Crystal	Symmetry	System	Theory	Remark	Result	lab value
TiKOSe	No. 25	(100)-plane biaxial strain: +0.75%	SCAN	-	highest spin moment of any atom 0.890 μB	-
inverse spinel magnesium gallium oxide	No. 74	uniaxial strain ε = -1.6% along [010]	MACE-MPA-0 (machine-learned potential)	-	energy difference ΔE with respect to the unstrained lattice 2.048 meV per atom; applied uniaxial stress (σ > 0 for tension) -3.916 GPa	-
BaSe3	P-421m	+3% uniaxial strain along [100], other dimensions held	PBEsol	-	nearest-neighbor distance averaged over all atoms 2.637 Å; min. Ba–1NN distance 3.334 Å; distance from barium to the furthest atom in its first coordination sphere 4.134 Å	-
TiO2	Fd-3m	-	PBE	-	formation enthalpy -2.98 eV per atom	TiO2 (P42/mnm): formation enthalpy = -943.9 kJ/mol (298 K, CODATA review of thermochemical data)
Y6ScAlN8	P2/m	-	PET-MAD-S 1.6 (machine-learned potential)	-	G_VRH 103.3 GPa; Hill Young's modulus EH 254.9 GPa	-
Ge3Hf3N8	No. 166	-	PBEsol	-	calculated density 8.847 g/cm^3; nearest-neighbor distance averaged over all atoms 1.971 Å; cell parameter a 6.148 Å; c-axis lattice parameter 14.89 Å; mean distance between the hafnium site and the 6 closest atoms 2.153 Å	-
matlockite-type BaFCl	P4/nmm	+2.4% biaxial strain in the (001) plane, other dimensions held	PBE+D3(BJ)	-	energy difference ΔE with respect to the unstrained lattice 7.735 meV per atom; average in-plane stress (tensile positive) 2.038 GPa	-
AgCo	No. 194	NM calculation	SCAN	doubtful	density of states within about 0.4 eV of the Fermi energy 1.927 states/eV per atom	-